Computed values

Within DFT (r2SCAN), a (010)-oriented monoclinic Al₂GaP₂Sb surface (space group #8) (8.0 Å slab) is found to have an electron affinity of 4.1 eV.
Within vdW-DF2, rhombohedral Ti₃Ta₄C₇ (space group #160) (remark: doubtful: it includes the strain energy of another functional's geometry) is found to have an energy of formation of -0.7 eV per atom.
Within PET-OMAD-S (machine-learned potential), tetragonal YSr₄Te₅ (space group #87) is found to have an elastic constant C44 of 14.52 GPa, a Poisson's ratio (Hill average) of 0.248, a longitudinal speed of sound in a polycrystal of 3.623 km/s, a transverse speed of sound in a polycrystal of 2.099 km/s and an elastic Debye temperature of 214.1 K.
a (112̄0)-oriented hexagonal Sn₃TiSr surface (space group #194) (6.9 Å slab) was studied in HISS (remark: doubtful: it includes the strain energy of another functional's geometry), where its surface energy equals 1.1 J/m².
Within DFT-PBEsol, orthorhombic ZrHfSi₂ (space group #26) is found to have a density of states within about 0.4 eV of the Fermi level of 0.290 states/eV per atom and an energy of mixing from HfSi and ZrSi in the Pnma structure of 0.581 meV/atom.
Within HSE12, a (110)-oriented baddeleyite-type TaNO surface (3.5 Å slab) is found to have a theoretical smallest direct gap of 3.269 eV. Experiment gives bulk TaNO (P21/c) a smallest direct gap of 2.67 eV (powder, optical).
Within DFT-PBEsol, a neutral As antisite on the Ga site (site 4 of 6) in monoclinic Ga₆NPAs₄ (space group #8) (36 atoms per supercell, pure elements as reference) is found to have a defect formation energy of 1.6 eV.
orthorhombic BiCaSrKO₅ (space group #44) was studied in evGW@r²SCAN, where its theoretical band gap equals 3.9 eV.
Within DFT-PBEsol, the (0001) surface of Co2AgSn4 (space group R-3m) (9.0 Å film) (remark: doubtful) is found to have a density of states within about 0.2 eV of the Fermi level of 0.615 states/eV per atom.
rhombohedral AlBiO₃ (space group #161) was studied in HISS, where its theoretical widest gap near the Fermi level equals 4.808 eV and its theoretical gap between filled and empty levels equals 4.808 eV.
Within SCAN+rVV10, rhombohedral LaMg₈Sb₆ (space group #148) (remark: doubtful: it includes the strain energy of another functional's geometry) is found to have an energy of formation of -0.5 eV per atom.
Within hybrid DFT (HSE06), a neutral native As interstitial in tetragonal Ni₂CaSiAs (space group #107) (supercell size: 25 atoms) is found to have a density of states within about 0.4 eV of the Fermi level of 0.313 states/eV per atom.
Within PET-OMat-S (machine-learned potential), Mg2ZnCdS4 (space group Cm) is found to have an energy of formation of -1.1 eV per atom.
a (100)-oriented tetragonal BiTb₂O₂ surface (space group #139) (5.8 Å slab) was studied in DFT-PBEsol, where its theoretical band gap equals 0.0 eV.
Within DFT (LDA), a (010)-oriented monoclinic CuAgO₂ surface (space group #14) (9.8 Å slab) is found to have a theoretical band gap of 0.0 eV.
A freestanding sheet of monoclinic PtSn₂VS₈ (space group #8) (2L) was studied in HSE06+D3(BJ) (remark: doubtful: this k-mesh is coarse for a metal), where its electron affinity equals 6.0 eV.